First-principles data

| formula | symmetry | theory | remark | result | experiment |
|---|---|---|---|---|---|
| B2 GdRh | - | AM05 | - | enthalpy of formation -0.71 eV/atom | formation enthalpy -140 kJ/mol (298 K, high temperature calorimetry) |
| monoclinic NiP2 | C2/c | vdW-DF-cx | - | atomic volume 14.4 Å^3/atom | volume 14.59 Å³/atom (diffraction) |
| orthorhombic CsPbBr3 | - | revPBE | of the electrons alone, at long wavelengths | refractive index n 2.00; birefringence Δn 0.0112 | - |
| tetragonal CsPb2Br5 | I4/mcm | r2SCAN-L | - | enthalpy of formation -1.32 eV/atom | - |